DFT results

| compound | symmetry | system | theory | remark | result | experiment |
|---|---|---|---|---|---|---|
| Bi2Te3 | - | sheet, two layers, turned 180°, Te over Te | PBE+D3(BJ) | - | CBM depth below vacuum 4.31 eV | - |
| Li2NbBiO6 | No. 155 | superlattice, 2/2 stacking | HSE06@PBE | - | computed band gap E_g 2.49 eV | - |
| half-Heusler ZrNiGe | F-43m | - | PBEsol | - | compression modulus 152 GPa | - |
| TiRuNiAl | No. 99 | - | LDA | - | computed band gap E_g 0.00 eV | - |
| NbS2 | - | 2D slab, bilayer, one layer rotated by 180°, S directly above S | rev-vdW-DF2 | - | DOS near E_F (about ±0.2 eV) 0.902 states/eV per atom; bilayer binding energy 0.270 J/m² | - |
| L10 NiFe | - | - | SevenNet-0 (machine-learned potential) | - | average volume per atom 11.3 Å³/atom | volume = 11.49 Å³/atom (diffraction) |
| MnFeNi | No. 107 | - | PBE | not the ground state | average volume per atom 11.1 Å³/atom | - |
| AgAlSeS | No. 24 | superlattice, 1/1 stacking | PBEsol+D3 | - | conduction-band effective mass 0.17 m₀ | - |